How well do first-principles methods describe C2H6N2O (P212121)?

Volume: calculated: r²SCAN+rVV10 8.03 Å³/atom | lab: 8.86 Å³/atom (8 K, diffraction); 8.53 Å³/atom (130 K, diffraction)